| Crystal | Symmetry | System | Functional | Remark | Result | lab value |
|---|---|---|---|---|---|---|
| Hf4NbZn5 | P4/mmm | - | r2SCAN | - | volume 17.3 Å³ per atom | - |
| scheelite-type BaWO4 | I41/a | Ru substituting for W, 10% Ru | PBEsol | - | net spin moment of the cell 2 μB; largest spin moment on one atom 0.863 μB | - |
| D022 NbAl3 | I4/mmm | Sc substituting for Nb, 20% Sc | WC | - | density of states within about 0.4 eV of the Fermi level 0.296 states/eV per atom | - |
| Cs4AsP5 | Cm | - | HSE06 | doubtful: the cell and its end members may not have kept one structure | energy of mixing from Cs2As3 and Cs2P3 in the Fmmm structure 9.973 meV/atom | - |
| MgCu2Se2 | R-3m | - | r2SCAN | - | hole mass (harmonic mean over directions) 0.255 m_e | - |
| Sr3SSe2 | Immm | point defect V(S)^0, supercell of 30 atoms | r2SCAN | - | net spin moment of the cell 0.002 μB; largest spin moment on one atom 0.000 μB | - |
| Sr2PtNSb | P4/mmm | point defect Ca(Sr), 1 in every 12 substituted | HSE06 | - | density of states within about 0.4 eV of the Fermi level 0.160 states/eV per atom | - |
| MgHg2Te3 | Imm2 | (010) surface, slab thickness = 20.6 Å | HLE16 | - | electron affinity 5.56 eV | - |
| zircon-type lutetium orthovanadate | I4_1/amd | point defect H(O), 1 in every 24 substituted | r2SCAN+D3(BJ) | - | substitution energy 4.76 eV | - |
| anatase hafnium oxide | - | (110) surface, slab thickness = 4.2 Å | HSE06@PBE | - | ionization potential 6.56 eV | - |
| NiWO4 (nickel tungstate) | P2_1/c | (001) surface, slab thickness = 10.0 Å | HSEsol | - | computed band gap 3.20 eV | bulk NiWO4 (monoclinic wolframite, P2/c): band gap = 3.0 eV (powder, 300 K, optical absorption) |
| VOF2 (vanadium oxydifluoride) | Imm2 | two-dimensional (2D) nanosheet, 3-layer | r2SCAN | - | ionization potential 7.27 eV | - |